When PbLaN (P4/nmm) is calculated with HSE06, the calculated band gap is 0.0 eV.

Measurements on unstrained C4H5N3O5 (P-1) find a volume of 9.84 Å³/atom (170 K, diffraction). We ran r2SCAN+D3(BJ) on C4H5N3O5 (P-1, #2) (-2.4% equibiaxial strain in (001)) and found that its volume is 9 Å³/atom.

We ran PBEsol on the sodium gold gallium fluoride Na2AuGaF6 (C2/m, #12) (-0.5% equibiaxial strain in (100)) and found that its energy relative to the unstrained cell is 0.286 meV/atom and its mean in-plane stress, positive in tension is -0.236 GPa.

We ran HSE06 on FeCoSi (Pnma) (at 5 GPa) (remark: doubtful: the run may have ended in a false, metastable or unconverged electronic or spin state) and found that its density of states within about 0.4 eV of the Fermi level is 0.355 states/eV per atom, its spin polarisation near the Fermi level is -38.47 % and its largest spin moment on one atom is 2.756 μB.

We ran r2SCAN on MgNb2S4 (Imm2) (at 4 GPa) and found that its volume is 18 Å³/atom.

When Sc2HfZrRh12 (I4/mmm) is calculated with PET-OMat-S (machine-learned potential), the volume is 15 Å³/atom.

When the Co-Ni-Cu compound CoNi4Cu3 (P2/m, #10) is calculated with HLE17, the magnetic moment is 0.4 μB/atom.

We ran PBEsol+D3(BJ) on CdCu2GeSe2Te2 (C2, #5) (remark: doubtful: it includes the strain energy of another functional's geometry) and found that its formation energy is -0.1 eV/atom.

When Ag2HgSiSTe3 (Cm) is calculated with PBEsol, the formation energy is -0.1 eV/atom.

We ran PET-MAD-S 1.6 (machine-learned potential) on the Ru-Zn compound RuZn7 (Fm-3m, #225) (uniaxially strained by -2% along [001]) and found that its volume is 14 Å³/atom.

We ran r2SCAN on Rh3PtCu4 (P2/m) (at 4 GPa) and found that its density of states within about 0.2 eV of the Fermi level is 0.806 states/eV per atom.

When the Cs-Li-In-Bi compound CsLiIn4Bi2 (P3m1, #156) is calculated with r2SCAN, the volume is 34 Å³/atom.

Measurements on unstrained MgGeO3 (Pbca) find an optical gap of 5.68 eV (polycrystal, 295 K, diffuse reflectance). When post-perovskite MgGeO3 (Cmcm, #63) (+1% equibiaxial strain in (001), other strain components zero) is calculated with MN15, the calculated band gap is 6.9 eV.

When unstrained SiC (4H, P63mc) is measured, the hole mass is 1 m_e (density-of-states). We ran GFN1-xTB (tight binding) on 87R-SiC (R3m) (+2.4% biaxial strain in the (0001) plane) (remark: doubtful: the result may have an error that comes from the set-up or the analysis) and found that its hole mass (harmonic mean over directions) is 0.895 m_e.

We ran r2SCAN on VFePdNi (P2/m) (remark: doubtful) and found that its density of states within about 0.2 eV of the Fermi level is 0.694 states/eV per atom, its mean Fermi velocity is 3.037 10⁵ m/s, its spin polarisation near the Fermi level is -18.11 %, its shear modulus (Hill average) is 86.92 GPa, its Young's modulus (Hill average) is 221.0 GPa and its largest spin moment on one atom is 3.134 μB.

When the V-W-Cr compound V5W2Cr (I4/mmm, #139) is calculated with r2SCAN, the lattice constant a is 4.272 Å, the lattice constant c is 11.95 Å, the density is 10.26 g/cm³, the mean distance to the nearest neighbour is 2.588 Å, the shortest distance from V to its first shell of neighbours is 2.574 Å and the longest distance from V to its first shell of neighbours is 3.104 Å.